DFT results

Experimentally, Ag2Te (P21/c) has a volume of 22.56 Å³/atom (297 K, diffraction). antifluorite disilver telluride was studied in PBE, where its volume equals 25.4 Å³ per atom. In the lab, unstrained Sc2Si2O7 (C2/m) shows a volume of 11.47 Å³/atom (diffraction). thortveitite (scandium pyrosilicate) (-2% isotropic strain within the (001) plane) was studied in PET-OMat-S+D3(BJ) (machine-learned potential), where its volume equals 11.4 Å³ per atom. Within WC, ordered Hf$_{0.5}$Zr$_{0.5}$O$_2$ (P$\bar{4}$m2, #115) is found to have a calculated smallest direct gap of 4.279 eV. AuCu3-type Ga$_3$Sc (constrained to the ScAl$_3$ lattice) was studied in PBE, where its elastic constant C44 equals 35.79 GPa, its Poisson's ratio (Hill average) equals 0.288, its longitudinal speed of sound in a polycrystal equals 4.566 km/s, its transverse speed of sound in a polycrystal equals 2.491 km/s and its elastic Debye temperature equals 319.8 K. Within PBEsol, Cu$_2$YLaSb$_4$ (P4mm, #99) is found to have a density of states within about 0.2 eV of the Fermi level of 0.308 states/eV per atom. SnTiPb$_2$O$_6$ (Pmm2, #25) ([100] axis strained uniaxially by +0.5%) was studied in r²SCAN, where its calculated band gap equals 2.70 eV. Within revPBE, CdBa$_2$GeO$_5$ (Pmm2, #25) (under an applied pressure of 12 GPa) is found to have a volume of 15.7 Å³ per atom. vanadium(III) nitride (VN) (P6$_3$/mmc, #194) (+1% isotropic strain within the (0001) plane) was studied in GFN1-xTB (tight binding), where its energy relative to the unstrained cell equals 1.656 meV/atom and its mean in-plane stress, positive in tension equals 2.350 GPa. Measurements on unstrained LaF3 (P-3c1) find a band gap of 9.7 eV. Within HSE06+D3(BJ)-ATM, LaF3 (Pnma) (+0.5% uniaxial strain along [100]) is found to have a calculated band gap of 9.63 eV. fluorite-type cobalt disilicide ([111] axis strained uniaxially by -0.5%) was studied in r²SCAN, where its density of states within about 0.2 eV of the Fermi level equals 0.320 states/eV per atom, its mean Fermi velocity equals 7.926 10⁵ m/s, its energy relative to the unstrained cell equals 0.260 meV/atom and its uniaxial stress, positive in tension equals -1.335 GPa. Experiment gives unstrained Cs2AgInCl6 (cubic double perovskite (elpasolite), Fm-3m) a = 10.47 Å (300 K, powder XRD). caesium silver indium chloride double perovskite ([111] axis strained uniaxially by +1%) was studied in PBEsol, where its lattice constant a equals 10.39 Å, its density equals 4.151 g/cm³, its mean distance to the nearest neighbour equals 2.771 Å, its shortest distance from Ag to its first shell of neighbours equals 2.662 Å, its longest distance from Ag to its first shell of neighbours equals 2.662 Å and its mean transverse strain equals -0.339 %. Within PBEsol, ordered Na$_{0.5}$Li$_{0.5}$GaSe$_2$ (C222$_1$, #20) (+1.5% strain along [010], no Poisson relaxation) is found to have a mean distance to the nearest neighbour of 2.470 Å, a shortest distance from Li to its first shell of neighbours of 2.563 Å and a longest distance from Li to its first shell of neighbours of 2.660 Å. Within PBEsol, Co$_2$TaTiSi$_2$ (Pmn2$_1$, #31) ([001] axis strained uniaxially by +1%) is found to have a density of states within about 0.4 eV of the Fermi level of 0.648 states/eV per atom, an energy relative to the unstrained cell of 1.116 meV/atom and a uniaxial stress, positive in tension of 2.802 GPa. A sheet of SnBiSbTe4 was studied in HSE06, where its calculated band gap equals 0.86 eV. Within PBEsol, Ga2AlN3 (P3m1) (-0.8% biaxial strain in the (10-10) plane) is found to have a lattice constant c of 15.24 Å, a density of 5.272 g/cm³, a mean distance to the nearest neighbour of 1.912 Å, a shortest distance from N to its first shell of neighbours of 1.887 Å, a longest distance from N to its first shell of neighbours of 1.951 Å and a strain normal to the (10-10) plane of 0.518 %. SnTiBa$_2$O$_6$ (Fm$\bar{3}$m, #225) (-0.8% isotropic strain within the (001) plane) was studied in PBEsol, where its energy relative to the unstrained cell equals 1.978 meV/atom and its mean in-plane stress, positive in tension equals -2.749 GPa.